TaS$_3$ [C2/m], non-spin-polarized | r2SCAN+rVV10 | cell volume per atom 18.2 Å³ per atom [expt.: TaS3 (P21/m): volume = 18.55 Å³/atom (293 K, diffraction)]